DFT results

With r²SCAN+rVV10, we obtain for In3AsP2 (Imm2) a modulus of rigidity of 32 GPa and a Young's modulus of 83 GPa.
Calculations on orthorhombic germanium monosulfide with HSE06, on the structure from r²SCAN+rVV10 yield a high-frequency dielectric constant (HSE06) of 10.19. In experiments on it, the electronic permittivity is 14.8 (along c).
With r²SCAN+rVV10, we obtain for ZnSb2F8 (C2/m) an E$_{f}$ of -2.52 eV per atom.
With r²SCAN+rVV10, we obtain for Bi3W2SbO12 (P1) a density of 8.98 g/cm³, an energy above the convex hull of competing phases of 7 meV/atom and an E$_{coh}$ of 5.27 eV per atom.
Calculations on the (130) surface of Hf2NbSn (Cmcm) with r²SCAN yield a work function φ of 3.95 eV.
With r²SCAN+U, we obtain for MgMn$_{2}$P$_{2}$O$_{8}$ (P2$_{1}$/c) a density of 3.47 g/cm³ and an energy above the convex hull of competing phases of 1 meV/atom.
With r²SCAN+rVV10, harmonic, we obtain for Ta$_{2}$AgTe$_{4}$ (Pm) a lowest optical phonon frequency ω$_{opt}$(Γ) in r2SCAN (< 0 if imaginary) of 47 1/cm, a highest zone-centre mode frequency from r²SCAN, neglecting LO–TO splitting of 217 1/cm, a DFT (r2SCAN) frequency of the lowest-lying period-doubling lattice mode (imaginary taken as negative) of 5 1/cm, a largest imaginary phonon frequency (r2SCAN, given as negative, 0 if none) of 0 1/cm, a max. phonon freq. (r2SCAN) of 217 1/cm and a mean vibrational frequency from the r²SCAN functional of 120 1/cm.
With DD-RSH-CAM with spin-orbit coupling, we obtain for Hf$_{3}$GeO$_{8}$ (I$\bar{4}$2m) a calculated bandgap of 7.50 eV.
With Boltzmann equation in r²SCAN+rVV10, with Ag's mass set to 63.5, we obtain for AgInSnSe4 (I-4) (temperature: 300, grain: 20, mass of: Ag, mass: 63.5) a directionally averaged κ$_{L}$ at 300 K from the r2SCAN phonon BTE with one element's mass altered of 2.01 W m-1 K-1, a maximum directional κ$_{L}$ at 300 K from the r2SCAN phonon Boltzmann transport equation with one element's mass modified of 2.52 W m-1 K-1, a lowest directional κ$_{L}$ at 300 K (r2SCAN, phonon BTE, mass of one element altered) of 1.75 W m-1 K-1, a κ$_{lat}$ anisotropy ratio (max/min) at 300 K from the r2SCAN phonon BTE with mass substitution on a single element of 1.43, an isotopically pure average lattice thermal conductivity at 300 K (r2SCAN, BTE, one element's mass changed) of 2.02 W m-1 K-1 and an average phonon linewidth-to-frequency ratio at 300 K from the r2SCAN Boltzmann transport equation with the mass of one element modified of 1.87 %.
With r²SCAN, we obtain for the CdTl$_{2}$GeTe$_{4}$(110) surface (I$\bar{4}$2m) an ionization energy of 4.59 eV.
Calculations on Pd$_{3}$Te$_{2}$ (R32) with r²SCAN yield a magnetic moment per atom of 0.00 μ_B/atom.
Calculations on InNi$_{2}$Ge (P2$_{1}$/m) with isotropic Eliashberg theory in r²SCAN yield a superconducting critical temperature T$_{c}$ (isotropic Migdal–Eliashberg, r2SCAN, with any spin–orbit coupling correction) of 0.0 K.